- SrCa2S3 (P-3m1): HSE06 computed bandgap energy 3.4 eV
- trigonal Pt2TiSe4Te2 (P-3m1): HSE06+D3(BJ) computed bandgap energy 0.0 eV
- cubic cesium strontium cadmium chloride (Cs2SrCdCl6) (Fm-3m), (110)-plane biaxial strain: -0.8%: DD-PBE0 computed bandgap energy 7.4 eV
- tetragonal cesium sodium zinc sulfide (CsNaZnS2) (I-4m2): TPSS computed bandgap energy 2.1 eV
- cubic YRhPdIn intermetallic (F-43m): LAK computed bandgap energy 0.0 eV
- rhombohedral Al3InAsSb3 (R3m), in the unit cell of InAl3PSb3: HSE06 computed bandgap energy 1.2 eV
- trigonal Ga6N5P (P31m), in the unit cell of Al6N5P: HSE06 computed bandgap energy 3.0 eV
- orthorhombic PtNO2F6 (Cmmm), under 2 GPa pressure: rVV10 computed bandgap energy 0.0 eV
- monoclinic AuCuTlRbI4 (C2): evGW0@r2SCAN computed bandgap energy 4.1 eV
- tetragonal rutile SnO2, (110)-plane biaxial strain: +1.2%: HSE06 computed bandgap energy 2.6 eV; vs observed: SnO2 (P42/mnm): band gap 3.5 eV (n-type electrode)
- monoclinic Ru2Ni2Sr2Si3Ge (C2), (001)-plane biaxial strain: +0.75%: HSE06 computed bandgap energy 0.0 eV
- half-Heusler PdScSb, biaxially strained by +1.5% in the (001) plane, cell otherwise fixed: HSE06 computed bandgap energy 0.4 eV; vs observed: unstrained PdScSb (F-43m): band gap 0.23 eV
- monoclinic ordered Hf0.25Zr0.75C (Cm), in the unit cell of HfZr3B4: HSE06 computed bandgap energy 0.0 eV
- 3R-NbS2, (0001)-plane biaxial strain: +1%: HSE06+D3(BJ) computed bandgap energy 0.0 eV; vs observed: unstrained NbS2 (2H, P63/mmc): band gap 0 eV (a metal, no gap)
- trigonal Ga3InTe3S (P3m1): LDA computed bandgap energy 0.4 eV
- trigonal AlGa7N5As3 (P3m1), biaxially strained by -4.5% in the (0001) plane, cell otherwise fixed: PBEsol computed bandgap energy 0.0 eV